K2Pb3(CO3)3F2 (P63/mmc): theory against experiment

### Volume
| source | value | notes |
|---|---|---|
| PBE+D3(BJ) | 15.03 Å³/atom | calculated |
| MACE-MPA-0+D3(BJ) (machine-learned potential) | 15.4 Å³/atom | calculated |
| r²SCAN+rVV10 | 14.57 Å³/atom | calculated |
| expt. | 14.87 Å³/atom | 293 K, diffraction |

### Lattice constant a
| source | value | notes |
|---|---|---|
| PBE+D3(BJ) | 5.319 Å | calculated |
| expt. | 5.299 Å | 293 K, diffraction |

### Lattice constant c
| source | value | notes |
|---|---|---|
| PBE+D3(BJ) | 23.32 Å | calculated |
| expt. | 23.233 Å | 293 K, diffraction |

### Band gap
| source | value | notes |
|---|---|---|
| r²SCAN+rVV10 | 3.88 eV | calculated |
| PBE+D3(BJ) | 3.37 eV | calculated |
| HSE06 | 4.64 eV | calculated |
| expt. | 4.32 eV | optical gap, powder, UV-vis diffuse reflectance |